Computed values

## MnNiAs (space group P4/nmm)
GGA-PBE results
V/N: 13.6 Å3/atom

## Ti2LaBa2O7 (space group I4/mmm, No. 139)
r²SCAN results
V/N: 13.9 Å3/atom

## SnPt4Mn2Mg (space group Cmmm, No. 65)
GGA-PBE results
V/N: 15.9 Å3/atom

## SnRb2I6 (space group Fm-3m, No. 225), compare: elements
GGA-PBEsol results
V_PBEsol: 41.85 Å3/atom
E_f (PBEsol): -0.853 eV/atom
observed: volume = 43.36 Å³/atom (diffraction)

## MoLaN3 (space group C2/c, No. 15)
HSE results
calculated Eg^dir: 3.11 eV

## KRuBr6 (space group F-43m)
r²SCAN results
highest magnetic moment on any atom: 1.87 μ_B
magnetization: 0.00 T
energy gain of the FM state over the most stable alternative spin configuration: -22 meV per magnetic atom

## Sn2Cu2Ca6Se9 (space group R-3m, No. 166)
r²SCAN results
magnetic moment: 0.00 μB/atom

## ScBiS2I2 (space group P2_1/m, No. 11)
r2SCAN+D4 results
ΔHf: -1.16 eV/atom

## RbOH (space group Cmc2_1, No. 36)
r²SCAN results
density ρ: 3.61 g/cm3
E_hull (compound itself excluded from the hull): -194 meV atom⁻¹
atomization energy per atom: 3.38 eV/atom
observed: RbOH (P21/m): density = 3.203 g/cm³ (284 K)

## Co2GeSi2 (space group P3m1, No. 156)
r²SCAN results
V/N: 12.2 Å3/atom

## NaAg(NO2)2 (space group Fdd2), gap: HSE06, wavelength: 589, thickness: 500
r2SCAN with independent particles and HSE06's gap, at long wavelengths results
zero-frequency IPA refractive index n(0): 1.72
IPA birefringence Δn(0) in the static limit: 0.396

## Ti3NiTe6 (space group P-31c, No. 163), no spin
r²SCAN results
ΔHf: -0.70 eV/atom

## VW2S4Cl2 (space group P-3m1)
r2SCAN+rVV10 results
magnetic moment: 0.00 μB/atom

## MnO2 (space group Pbca)
r2SCAN+U results
G: 122 GPa
Young's modulus (Y): 307 GPa

## Bi2SrBa3O9 (space group P-3m1, No. 164)
r²SCAN results
ΔHf: -2.17 eV/atom

## LuGdO3 (space group Pnma, No. 62)
GGA-PBE results
V/N: 14.1 Å3/atom

## Tc3CrLaSr3O12 (space group P1, No. 1)
r²SCAN results
magnetic moment: 0.00 μB/atom

## ZnNiSb (space group F-43m, No. 216)
r²SCAN results
density ρ: 8.03 g/cm3
E_hull (compound itself excluded from the hull): -31 meV atom⁻¹
atomization energy per atom: 3.13 eV/atom
N(EF): 0.36 per eV per atom

## hexagonal Y(OH)3 (space group P63/m)
r²SCAN results
magnetic moment: 0.00 μB/atom

## CdNa3CsTe3 (space group Pmm2, No. 25)
HSEsol results
ΔHf: -0.92 eV/atom

## MgTi2Tl (space group P4/mmm)
r²SCAN results
V/N: 19.2 Å3/atom

## CuYS2 (space group Pnma, No. 62)
r2SCAN+rVV10 results
G: 32 GPa
Young's modulus (Y): 85 GPa

## BeCs2TeS (space group Ima2, No. 46)
HSEsol results
magnetic moment: 0.00 μB/atom

## AlCuCl4 (space group Pc, No. 7)
HSE results
calculated Eg^dir: 4.68 eV
observed: AlCuCl4 (P-42c): optical gap = 4.39 eV (powder, diffuse reflectance)